Simulation summary

Compound & Symmetry & measured & Theory & Calculated electronic band gap [eV] \\
\hline
ZnSiP$_{2}$ & P4/mmm & ZnSiP2 (I-42d): band gap 2.07 eV (experimental pseudodirect gap quoted from Landolt-Börnstein) & DFT (LDA) & 0.00 \\